Arsenic dissolved at low concentration in Ti2CN (R-3m, no. 166) was studied in DFT-r2SCAN, where its ΔH_sol(As) equals 2.52 eV, its dissolution energy of arsenic at saturation equals 3.57 eV and its As solute misfit volume ΔV equals 14.4 Å³. RbLuZnS3 (Cmcm, no. 63) was studied in r²SCAN+rVV10, where its net magnetic moment μ equals 0.00 μ_B/atom. La2PdI2 (R-3m, no. 166) was studied in r²SCAN+rVV10, where its enthalpy of formation equals -1.28 eV/atom. Within r²SCAN+U, the (1 1 0) surface of CuNbO3F (P-1, no. 2) is found to have an ionization potential of 8.47 eV. Within r²SCAN+rVV10, Sc3HgN (Pm-3m) is found to have a ρ_calc of 6.76 g cm⁻³, a decomposition energy (negative if stable) of -108 meV atom⁻¹, a cohesive energy (E_coh) of 4.92 eV/atom and a density of states at the Fermi energy of 0.16 per eV per atom. Within the study of a defect (r²SCAN, against HSE06's band edges), N vacancy in CaZrN2 (R-3m) is found to have a ΔHf of the defect at EF = E_VBM + Eg/2 in its most favorable growth limit of -1.14 eV. Y3GaO6 (Cmc2_1, no. 36) was studied in r²SCAN+rVV10, where its net magnetic moment μ equals 0.00 μ_B/atom. Within DFT-r2SCAN, the neutral O vacancy in Cu3InO6 (R-3, no. 148) is found to have a ΔM_tot per vacancy of 0.00 Bohr magnetons. Fe2Co5Ni5 (C2/m) was studied in DFT-r2SCAN, where its rms electron velocity at the Fermi level equals 4.88 10⁵ m/s, its plasma frequency ωp along a equals 5.94 eV, its plasma frequency along the b axis equals 6.33 eV and its plasma frequency for light polarized along c equals 5.67 eV. Within DFT-r2SCAN, the neutral N vacancy in Zr4AlN2 (P6_3/mmc, no. 194) (N-rich limit) is found to have an energy of formation of 4.43 eV. Sc5As2 (C2/c, no. 15) was studied in DFT-r2SCAN, where its ρ_calc equals 4.15 g cm⁻³, its decomposition energy (negative if stable) equals 38 meV atom⁻¹, its cohesive energy (E_coh) equals 4.61 eV/atom and its density of states at the Fermi energy equals 0.80 per eV per atom. Within DFT-r2SCAN, Gd2Mo4O15 (P-1, no. 2) is found to have a mean atomic volume of 15.2 Å3/atom. Experiment gives it a volume of 15.09 Å³/atom (296 K, diffraction). Within r²SCAN+rVV10, BaMg2Ga2N4 (P4/m, no. 83) is found to have a bulk modulus B of 131 GPa. A Ni interstitial in α-plumbic oxide (Pbcn, no. 60) was studied in DFT-r2SCAN, where its E_bind (single Ni interstitial) equals 2.31 eV, its lattice volume expansion due to a single nickel interstitial equals 22.2 Å³ and its change in the cell's net magnetic moment due to a single nickel interstitial equals 1.99 Bohr magnetons. Within DFT-r2SCAN, GaAl2P3 (P3m1, no. 156) is found to have a ρ_calc of 2.93 g cm⁻³, a decomposition energy (negative if stable) of 2 meV atom⁻¹ and a cohesive energy (E_coh) of 4.03 eV/atom. Within DFT-r2SCAN, the (111) surface of MnGaGe (P4/nmm) is found to have a surface energy per unit area of 0.93 J/m^2. Within r²SCAN+U, CoAl3O6 (R3, no. 146) is found to have a bulk modulus B of 259 GPa. The (0 0 1) surface of BaSm2Te4 (Pnma, no. 62) was studied in DFT-r2SCAN, where its surface energy per unit area equals 0.47 J/m^2. Ni3Pd (I4/mmm, no. 139) was studied in DFT-r2SCAN, where its G-modulus equals 82 GPa and its Young's modulus E equals 216 GPa. Within DFT-r2SCAN, the (2 0 1) surface of Pd8Zn2P (C2/m, no. 12) (remark: on (201), next to Pd) is found to have a ΔE‡_diss from H2O(g) (r²SCAN) of 0.57 eV, a r2SCAN E_act for H2O_ads dissociation of 1.07 eV, an ETS for H2O dissociation in r2SCAN of 0.567 eV and a r²SCAN co-adsorption energy of adjacent H2O fragments of 0.05 eV. Sr-åkermanite (Sr2MgSi2O7) (P-421m) was studied in r²SCAN+rVV10, where its elongation of the Wulff shape equals 1, its equilibrium morphology flatness equals 1.27, its percentage area of the main crystallographic form in the equilibrium habit equals 40 %, its surface energy weighted by Wulff facet area fractions equals 1.333 J/m^2, its formation energy E_f of 5 nm NPs equals -3.146 eV/atom and its sphericity of the equilibrium crystal shape equals 0.95. Within DFT-r2SCAN, La5Ni2Cu5 (Cmcm, no. 63) (remark: the magnetic order is undecided) is found to have a largest site-resolved magnetic moment of 0.12 Bohr magnetons, a μ0M of 0.02 T and an unsigned degree of spin polarisation at EF of 4 %. Within r²SCAN+U, the (1 0 0) surface of Mn3Ga2Si3O12 (Ia-3d, no. 230) (remark: may be polar) is found to have a surface energy per unit area of 1.53 J/m^2. ScTi4N5 (Immm, no. 71) (temperature: 1600) was studied in PET-MAD, by classical dynamics at 300 K, where its linear expansion coefficient α at room temperature from uMLIP molecular dynamics equals 8.9 ppm/°C.